First-principles data

## NaPSe2 (Pm, monoclinic)
r2SCANh results
volume: 25 Å3/atom

## cubic Na3Sb (Fm-3m)
DFT-r2SCAN results
volume: 26 Å3/atom
lab value: Na3Sb (P63/mmc): volume 29.48 Å³/atom (diffraction)

## BiSe2 (bismuth diselenide) (C2/m, monoclinic)
r2SCAN+rVV10 results
volume: 29 Å3/atom

## NbRuAs (P-62m, hexagonal)
DFT-r2SCAN results
volume: 15 Å3/atom

## PtCuBe3Zn (R3m)
DFT-r2SCAN results
volume: 10 Å3/atom

## Cs2BeTiO4 (F-43m, cubic)
DFT-r2SCAN results
volume: 16 Å3/atom

## β-sodium gallate
r2SCAN+rVV10 results
volume: 13 Å3/atom
lab value: volume 13.12 Å³/atom (diffraction)

## Ca2BeTiO5 (Imma, orthorhombic)
DFT-r2SCAN results
volume: 11 Å3/atom

## LiBa4O3 (R-3m, rhombohedral)
DFT-r2SCAN results
volume: 27 Å3/atom

## NaMgN (Pnma, orthorhombic)
DFT-r2SCAN results
volume: 12 Å3/atom

## Heusler TiMnCo2 (Fm-3m)
DFT-r2SCAN results
volume: 12 Å3/atom

## Cu3TaTeSe3 (R3m, rhombohedral)
r2SCAN+rVV10 results
volume: 23 Å3/atom

## CaSn2 (P6_3mc, hexagonal)
DFT-r2SCAN results
volume: 31 Å3/atom

## NiRuIr2 (I4/mmm, tetragonal)
DFT-r2SCAN results
volume: 13 Å3/atom

## Hg3I (Cmmm, orthorhombic)
r2SCAN+rVV10 results
volume: 31 Å3/atom

## SrHg3 (P6_3/mmc, hexagonal)
DFT-r2SCAN results
volume: 27 Å3/atom

## Tl2BaSrF6 (P4mm)
DFT-HSE06 results
volume: 22 Å3/atom

## K2CoIO6 (R3, rhombohedral)
r2SCAN+rVV10 results
volume: 14 Å3/atom

## KPt4Ga4 (I422, tetragonal)
DFT-r2SCAN results
volume: 20 Å3/atom

## Rh2BeZn (P4/mmm, tetragonal)
DFT-r2SCAN results
volume: 12 Å3/atom

## Ca2MgGaN3 (Cm)
DFT-r2SCAN results
volume: 14 Å3/atom

## Ti3Os (Fm-3m, cubic)
DFT-r2SCAN results
volume: 16 Å3/atom

## Ag2GaBSe4 (Pc, monoclinic)
r2SCAN+rVV10 results
volume: 22 Å3/atom

## RbAu3S2 (P-3m1, trigonal)
r2SCAN+rVV10 results
volume: 26 Å3/atom

## LiGe (I4_1/a, tetragonal)
DFT-PBEsol results
volume: 17 Å3/atom
lab value: volume 17.23 Å³/atom (293 K, diffraction)

## NpS3 (neptunium trisulfide) (P2_1/m, monoclinic)
DFT-r2SCAN results
volume: 25 Å3/atom

## Sr5Mg6Hg4P10 (C2/m)
DFT-r2SCAN results
volume: 23 Å3/atom

## Li2CaSi3 (P2/c, monoclinic)
DFT-r2SCAN results
volume: 18 Å3/atom

## RbF2 (I4/mmm, tetragonal)
r2SCAN+rVV10 results
volume: 19 Å3/atom

## LuOBr (lutetium oxybromide) (P4/nmm, tetragonal)
optB86b-vdW results
volume: 20 Å3/atom
lab value: volume 19.73 Å³/atom (293 K, diffraction)

## LaCuO3 (Pnma)
DFT-r2SCAN results
volume: 13 Å3/atom
lab value: LaCuO3 (P4/mmm): volume 11.59 Å³/atom (diffraction)

## Ba7Mg26P7 (P4/mmm, tetragonal)
DFT-PBEsol results
volume: 26 Å3/atom